Volume: calculated and measured

Fe5B2P (I4/mcm)
- calculated, PBE: 9.55 Å³/atom
- calculated, r2SCAN: 9.68 Å³/atom
- calculated, PBEsol: 9.276 Å³/atom
- calculated, PET-OMat-S (machine-learned potential): 9.485 Å³/atom
- experiment: 9.70 Å³/atom (diffraction)

C4H8N10O6 (P21/c)
- calculated, r2SCAN+rVV10: 9.09 Å³/atom
- experiment: 9.78 Å³/atom (173 K, diffraction)

CsSmO2 (P63/mmc)
- calculated, PBE: 19.93 Å³/atom
- calculated, r2SCAN: 19.53 Å³/atom
- experiment: 19.49 Å³/atom (diffraction)

AgCuO2 (R-3m)
- calculated, r2SCAN: 11.7 Å³/atom
- calculated, r2SCAN+U: 11.71 Å³/atom
- experiment: 12.39 Å³/atom (diffraction)

K2SnCl4·H2O (Pnma)
- calculated, r2SCAN+rVV10: 21.52 Å³/atom
- calculated, r2SCAN: 22.78 Å³/atom
- experiment: 22.12 Å³/atom (100 K, diffraction)

LaCu2Sn2 (P4/nmm)
- calculated, PBE: 21.93 Å³/atom
- calculated, PET-OMAD-S (machine-learned potential): 20.79 Å³/atom
- calculated, r2SCAN: 21.47 Å³/atom
- calculated, PET-MAD-S 1.6 (machine-learned potential): 21.33 Å³/atom
- calculated, PBEsol: 20.85 Å³/atom
- experiment: 20.94 Å³/atom (diffraction)

Ga(IO3)3 (P63)
- calculated, r2SCAN: 14.73 Å³/atom
- calculated, PBEsol: 14.23 Å³/atom
- calculated, PBE: 15.47 Å³/atom
- calculated, HSE06: 15.02 Å³/atom
- calculated, HSE06+D3: 14.21 Å³/atom
- experiment: 14.56 Å³/atom (290 K, diffraction)

CaZn2Sb2 (P-3m1)
- calculated, TPSS: 25.27 Å³/atom
- calculated, LDA: 23.95 Å³/atom
- calculated, HSE06: 25.81 Å³/atom
- calculated, r2SCAN: 25.49 Å³/atom
- calculated, PBE: 26.16 Å³/atom
- experiment: 25.50 Å³/atom (diffraction)

KNdS2 (R-3m)
- calculated, r2SCAN+rVV10: 27.43 Å³/atom
- calculated, HSEsol: 27.06 Å³/atom
- calculated, CHGNet 0.3.0 (machine-learned potential): 28.29 Å³/atom
- calculated, PBEsol: 26.53 Å³/atom
- calculated, r2SCAN: 27.72 Å³/atom
- experiment: 27.39 Å³/atom (301 K, diffraction)

Hg2Co2O2(SO4)2·H2O (Pbcm)
- calculated, r2SCAN+U: 11.83 Å³/atom
- experiment: 11.78 Å³/atom (diffraction)

Rb2Co(SeO4)2·6H2O Tutton's salt
- calculated, r2SCAN+U: 11.64 Å³/atom
- experiment: 11.69 Å³/atom (293 K, diffraction)

CsUV3O11 (P21/c)
- calculated, r2SCAN+rVV10: 14.41 Å³/atom
- experiment: 14.70 Å³/atom (diffraction)